Computed values

formula	symmetry	case	measured	method	result
Ca3Pt2P3 (calcium platinum phosphide)	Cmcm	(0 4 1)-oriented surface	-	r²SCAN	work function φ 2.75 eV
K2Mo2O7 (potassium molybdenum oxide)	P-1	-	-	r²SCAN	mass per unit volume 3.61 g/cm³; energy relative to the most stable decomposition products -20 meV atom⁻¹; atomization energy per atom 5.24 eV atom⁻¹
Cd3ZnSe4 (cadmium zinc selenide)	P-43m	-	-	G0W0 with spin-orbit coupling	calculated band gap 1.77 eV
scheelite-type BaWO4	-	carriers: holes	-	HSE06 with spin-orbit coupling where it matters, at 300 K	HSE06 density-of-states hole mass mdh 5.89 mₑ
intermetallic W7Mo	Im-3m	interstitial O (O_i)	-	r²SCAN	O binding energy (one added atom) -0.61 eV; change in cell volume induced by one extra oxygen atom 9.2 Å³; change in total magnetization of the cell upon insertion of one O atom 0.00 μ_B
intermetallic Y2AgCd	P4/mmm	-	-	r²SCAN	formation energy per atom -0.35 eV atom⁻¹
(11-24) BiAlTeO6 surface	P-31c	-	-	r2SCAN+rVV10	surface energy γ 1.19 J/m2
LiBeN (lithium beryllium nitride)	P2_1/c	interstitial H (H_i)	-	the study of a defect in HSE06 (with r2SCAN+rVV10's lattice and size correction)	HSE06 acceptor ionisation energy of the defect, measured from the top of the valence band 2.38 eV; HSE06 ionization energy of the deepest defect level, measured from the nearer band edge 1.53 eV; EC − ED of interstitial hydrogen (HSE06) 1.53 eV; HSE06 formation energy of H_i⁺ at the VBM (H2 gas reference) -0.64 eV
K4MgCl6 (potassium magnesium chloride)	R-3c	-	-	r²SCAN	compression modulus 20 GPa
Bi12In3CrO28 (bismuth indium chromium oxide)	P1	-	-	r²SCAN	volume 14.8 Å³ per atom
K3SbSe4	R3c	-	volume = 31.74 Å³/atom (diffraction)	r2SCAN+rVV10	volume 31.4 Å³ per atom
CoSn-type NiIn	-	-	-	r²SCAN	magnetic moment per atom 0.00 μB/atom